DFT results

PBEsol run on SrSi2 (P4132), +2.25% biaxial strain in the (001) plane, other dimensions held finished: energy relative to the unstrained cell = 8.849 meV/atom, mean in-plane stress, positive in tension = 2.793 GPa
PBEsol run on K2GeAs2 (Ibam), +1% biaxial strain in the (001) plane finished: hole mass (harmonic mean over directions) = 0.948 m_e, energy relative to the unstrained cell = 0.612 meV/atom, mean in-plane stress, positive in tension = 0.486 GPa
PET-OMat-S (machine-learned potential) run on TiV₂WN₄ (Pmm2), biaxially strained by +0.8% in the (001) plane finished: volume = 9 Å³/atom
PBEsol run on InAl₅N₅Sb (P3m1), biaxially strained by +1% in the (0001) plane finished: computed band gap = 0.0 eV
r2SCAN+D3(BJ) run on Se (Pmma), +3% equibiaxial strain in (001), other strain components zero (remark: doubtful) finished: energy relative to the unstrained cell = 20.39 meV/atom
PET-OMAD-S (machine-learned potential) run on Hg2Zn2SeSTe2 (Pmm2) finished: volume = 27 Å³/atom
WC run on ordered Sr₀.₅Ca₀.₅O (P6̄m2), +2% strain applied along the [11̄00] axis finished: hole mass (harmonic mean over directions) = 0.800 m_e
CHGNet 0.3.0 (machine-learned potential) run on MgZnSiO4 (C2/m), -3% uniaxial strain along [010] finished: energy relative to the unstrained cell = 1.107 meV/atom, uniaxial stress, positive in tension = -1.752 GPa
GW (G0W0@PBE) run on CuAu-ordered GaAlN2 (P-4m2) finished: computed smallest direct gap = 4.085 eV
PBEsol run on KLiMn₃S₆ (C2), at 12 GPa (remark: doubtful) finished: density of states within about 0.4 eV of the Fermi level = 0.490 states/eV per atom, spin polarisation near the Fermi level = 4.20 %, largest spin moment on one atom = 1.538 μB
r2SCAN+D4 run on rock-salt LiCl finished: energy relative to the I4/mmm structure = -70.58 meV/atom
PBE run on CaCl2-type VO2 (Pnnm) finished: density of states within about 0.4 eV of the Fermi level = 0.545 states/eV per atom, spin polarisation near the Fermi level = 85.44 %, largest spin moment on one atom = 1.051 μB, energy relative to the C2/m structure = 24.15 meV/atom
r²SCAN run on Cd₂HgZnTe₄ (P3m1), P3m1 ordering, 40% unlike pairs finished: volume = 34 Å³/atom
SevenNet-l3i5+D3(BJ) (machine-learned potential) run on ScTaO₄ (C2/c) finished: formation energy = -3.2 eV/atom
LDA run on Sc₂O₂Se (I4/mmm) finished: volume = 14 Å³/atom
optB86b-vdW run on ScSi₂TaO₈ (I4̄m2), -1% strain applied along the [001] axis finished: hole mass (harmonic mean over directions) = 2.323 m_e
rev-vdW-DF2 run on ordered W₀.₂₅Mo₀.₇₅Te₂ (Imm2), +4.5% [001]/[010] shear strain finished: hole mass (harmonic mean over directions) = 1.511 m_e, energy relative to the unstrained cell = 3.193 meV/atom, shear stress = 0.832 GPa
PET-OMat-S (machine-learned potential) run on Cs₂PbSnBr₆ (P4/mmm), biaxially strained by +2.4% in the (110) plane finished: energy relative to the unstrained cell = 4.217 meV/atom, mean in-plane stress, positive in tension = 0.645 GPa
PBE+D3(BJ) run on Hf₃ReS₈ (P6̄m2), at 1.5 GPa finished: volume = 20 Å³/atom
r²SCAN run on Cu₂As (P4/nmm) finished: lattice constant a = 3.779 Å, lattice constant c = 5.881 Å, density = 7.990 g/cm³, mean distance to the nearest neighbour = 2.460 Å [observed: a = 3.788, c = 5.942 Å (Cu2Sb type)]
r²SCAN run on MgEu (Pm-3m), -3% uniaxial strain along [001] finished: mean Fermi velocity = 2.533 10⁵ m/s, largest spin moment on one atom = 6.567 μB
HSE06@PBE run on ZnSnO3 (C2/m) finished: computed smallest direct gap = 3.326 eV [observed: ZnSnO3 (R-3): optical gap = 3.7 eV (at an unstated temperature, by optical absorption)]
r²SCAN run on Ge3S2Se (P-3m1) finished: shear modulus (Hill average) = 48.40 GPa, Young's modulus (Hill average) = 116.8 GPa, elastic constant C11 = 126.7 GPa, elastic constant C12 = 28.18 GPa, elastic constant C13 = 44.43 GPa, elastic constant C33 = 110.9 GPa
GFN1-xTB (tight binding) run on face-centered cubic Pt finished: volume = 17 Å³/atom [observed: volume = 15.08 Å³/atom (diffraction)]
PBE run on GaAlPSb (R3m) finished: volume = 25 Å³/atom
vdW-DF-C09 run on SrFeCO₂ (P4/mmm) finished: magnetic moment = 0.3 μB/atom
r²SCAN run on rhombohedral CsGeI₃ finished: hole mass (harmonic mean over directions) = 0.155 m_e
HSE06@PBE run on ordered Ga₀.₇₅Al₀.₂₅P (P3m1), +1% strain applied along the [0001] axis finished: computed band gap = 2.1 eV
PBEsol run on Ga₅P₂AsSb₂ (Cm), -4.5% strain applied along the [001] axis finished: energy relative to the unstrained cell = 19.50 meV/atom, uniaxial stress, positive in tension = -5.697 GPa
PBE run on Fe₂Co₃Pt₃ (P4̄m2), biaxially strained by -0.8% in the (001) plane finished: density of states within about 0.2 eV of the Fermi level = 0.809 states/eV per atom, spin polarisation near the Fermi level = -59.08 %, largest spin moment on one atom = 3.042 μB, energy relative to the unstrained cell = 1.805 meV/atom, mean in-plane stress, positive in tension = -2.279 GPa
PBEsol run on gamma-WO₃ (remark: doubtful) finished: electron effective mass = 0.44 m_e [observed: electron mass = 0.9 m_e (298 K, approximate value)]
r²SCAN run on ordered Hf₀.₅Zr₀.₅O₂ (Cmmm) (remark: doubtful: it includes the strain energy of another functional's geometry) finished: energy relative to the Pc structure = 30.96 meV/atom